CaAu2Al in No. 166 by r2SCAN → lattice parameter a 4.460 Å, cell parameter along the c axis 15.07 Å, calculated density 8.847 g/cm3, avg. NN distance r_NN 2.769 Å, smallest interatomic separation 2.648 Å
Fe5Al3B2 in No. 127 by PBEsol → lattice parameter a 8.558 Å, cell parameter along the c axis 2.772 Å
magnesium orthogermanate in No. 227 by HSE06 → lattice parameter a 8.247 Å; vs experimental value: a = 8.255 Å (spinel, high-pressure form)
CsYbCl3 in R-3m, Rb substituting for Cs, 1 in 7 by r2SCAN → lattice parameter a 7.633 Å, cell parameter along the c axis 9.385 Å, mean distance between the dopant and its 12 nearest neighbours 3.799 Å, change in average atomic volume -0.244 %
Bi2InS4I in No. 12, arsenic incorporated on the sulfur sublattice (next to 1 Bi and 2 In), 1 in 24 by r2SCAN → lattice parameter a 12.85 Å, cell length b 3.967 Å, cell parameter along the c axis 9.716 Å, mean distance between the dopant and its 3 nearest neighbours 2.816 Å, change in average atomic volume -0.131 %
Hf4Ir3Cu in I4/mmm, Zr substituting for Hf, 12.5% Zr by r2SCAN → lattice parameter a 4.647 Å, cell parameter along the c axis 12.96 Å, mean distance between the dopant and its 14 nearest neighbours 3.044 Å, change in average atomic volume 0.401 %
PdAgF6 in No. 2 by r2SCAN → lattice parameter a 4.984 Å, cell length b 5.021 Å, cell parameter along the c axis 10.11 Å; vs experimental value: a = 5.023, b = 5.085, c = 9.976 Å (powder, on the paper's own axes)
Sc2Au3Ag in No. 99 by r2SCAN → lattice parameter a 3.544 Å, cell parameter along the c axis 8.776 Å, calculated density 11.88 g/cm3, avg. NN distance r_NN 2.859 Å, smallest interatomic separation 2.834 Å
Nb3Rh in No. 223, tungsten incorporated on the niobium sublattice, 8.33% W by r2SCAN → lattice parameter a 5.133 Å, mean distance between the dopant and its 14 nearest neighbours 2.967 Å, change in average atomic volume -0.879 %
Ca3WN3 in No. 176, oxygen incorporated on the nitrogen sublattice, 1 in 12 by r2SCAN → lattice parameter a 7.543 Å, cell parameter along the c axis 5.112 Å, mean separation between the doped site and its nearest neighbour (NN) 2.110 Å, change in average atomic volume 1.447 %
Hf3Ta2S3Se7 in No. 156 by r2SCAN+D3(BJ) → lattice parameter a 3.611 Å, cell parameter along the c axis 30.59 Å
Cd2ZnSe3 in No. 157, sulfur incorporated on the selenium sublattice (next to 3 Cd and 1 Zn), 1 in 18 by r2SCAN → lattice parameter a 7.290 Å, cell parameter along the c axis 6.906 Å, mean distance between the dopant and its 4 nearest neighbours 2.491 Å, change in average atomic volume -0.734 %
Nb2Cu, (001) surface slab, about 9 Å thick by PBEsol → lattice parameter a 3.241 Å, avg. NN distance r_NN 2.648 Å, separation of the outermost nuclei along the surface normal 6.954 Å
Ru2Ni2Cu3 in R3m, Ag substituting for Ru (next to 6 Cu and 6 Ru), 25% Ag by r2SCAN → lattice parameter a 2.598 Å, cell parameter along the c axis 43.73 Å, mean distance between the dopant and its 12 nearest neighbours 2.680 Å, change in average atomic volume 1.911 %
Ba2SrPd4Bi3 in No. 21, cadmium incorporated on the bismuth sublattice (5-fold site), 1 in 9 by r2SCAN → lattice parameter a 6.915 Å, cell length b 6.886 Å, cell parameter along the c axis 11.49 Å, mean distance between the dopant and its 5 nearest neighbours 2.877 Å, change in average atomic volume -0.364 %
Ti2Al5 in No. 139, vanadium incorporated on the titanium sublattice, 1 in 10 by r2SCAN → lattice parameter a 2.821 Å, cell parameter along the c axis 28.26 Å, mean distance between the dopant and its 12 nearest neighbours 2.818 Å, change in average atomic volume -0.740 %
HfSnSSe3 in No. 10, gallium incorporated on the tin sublattice (next to 2 S and 4 Se), 1 in 4 by r2SCAN+D3(BJ) → lattice parameter a 6.621 Å, cell length b 3.708 Å, cell parameter along the c axis 12.01 Å, mean distance between the dopant and its 6 nearest neighbours 2.653 Å, change in average atomic volume -2.841 %
La2Pd2Pb in P4/mbm by r2SCAN → lattice parameter a 8.038 Å, cell parameter along the c axis 3.918 Å; vs experimental value: a = 7.951, c = 3.934 Å (diffraction)
Ti3N in R-3c by r2SCAN → lattice parameter a 5.132 Å, cell parameter along the c axis 14.48 Å
MnGeSe4 in No. 10 by r2SCAN+rVV10 → lattice parameter a 6.256 Å, cell length b 3.544 Å, cell parameter along the c axis 6.349 Å, calculated density 5.537 g/cm3, avg. NN distance r_NN 2.491 Å, lattice parameter β (conventional cell) 109.1 deg
CaCu6Al6 in C2/m by r2SCAN → lattice parameter a 10.04 Å, cell length b 8.570 Å, cell parameter along the c axis 4.997 Å
CaSc4Se5 in C2/m, Y substituting for Sc (site 1 of 2), 1 in 12 by r2SCAN → lattice parameter a 13.08 Å, cell length b 3.935 Å, cell parameter along the c axis 9.639 Å, mean distance between the dopant and its 6 nearest neighbours 2.839 Å, change in average atomic volume 1.219 %
Ru3Rh2Co5 in No. 156, iron incorporated on the ruthenium sublattice (site 3 of 3), 11.1% Fe by r2SCAN → lattice parameter a 2.620 Å, cell parameter along the c axis 20.70 Å, mean distance between the dopant and its 12 nearest neighbours 2.606 Å, change in average atomic volume -0.367 %
Cu6ZnGa in P-6m2, Si substituting for Ga, 1 in 6 by r2SCAN → lattice parameter a 5.140 Å, cell parameter along the c axis 4.181 Å, mean distance between the dopant and its 12 nearest neighbours 2.542 Å, change in average atomic volume -0.373 %
NaScAs2O7 in C2 by HSE06 → lattice parameter a 6.964 Å, cell length b 8.766 Å, cell parameter along the c axis 4.834 Å, lattice parameter β (conventional cell) 102.1 deg; vs experimental value: a = 6.959, b = 8.712, c = 4.817 Å (single crystal, 293 K, single-crystal X-ray diffraction, on the paper's own axes)
Ni2AuSe3 in P-3m1, Ag substituting for Au, 1 in 6 by r2SCAN → lattice parameter a 7.023 Å, cell parameter along the c axis 5.056 Å, mean distance between the dopant and its 6 nearest neighbours 2.812 Å, change in average atomic volume 0.400 %
1T-silicon ditelluride, rhenium incorporated on the silicon sublattice, 25% Re by r2SCAN+rVV10 → lattice parameter a 3.953 Å, cell parameter along the c axis 5.862 Å, mean distance between the dopant and its 6 nearest neighbours 2.652 Å, change in average atomic volume -5.829 %
Pd7Sn8 in No. 10 by r2SCAN → lattice parameter a 5.565 Å, cell length b 4.249 Å, cell parameter along the c axis 13.02 Å, calculated density 9.340 g/cm3, avg. NN distance r_NN 2.721 Å, lattice parameter β (conventional cell) 101.9 deg
ordered Hf0.5Ti1.5Al in No. 164, tantalum incorporated on the hafnium sublattice, 1 in 6 by r2SCAN → lattice parameter a 4.593 Å, cell parameter along the c axis 5.628 Å, mean distance between the dopant and its 14 nearest neighbours 2.962 Å, change in average atomic volume -0.711 %
LuFe4Cu3O12 in Im-3, Ni substituting for Cu, 1 in 6 by r2SCAN (remark: doubtful) → lattice parameter a 7.266 Å, mean distance between the dopant and its 4 nearest neighbours 1.854 Å, change in average atomic volume 0.007 %
RuZnSn4 in No. 140 by r2SCAN → lattice parameter a 6.775 Å, cell parameter along the c axis 10.95 Å
Sn2GeSi3N8 in Cm, O substituting for N (site 1 of 6), 1 in 16 by r2SCAN → lattice parameter a 10.04 Å, cell length b 5.854 Å, cell parameter along the c axis 6.103 Å, mean distance between the dopant and its 4 nearest neighbours 2.229 Å, change in average atomic volume 3.513 %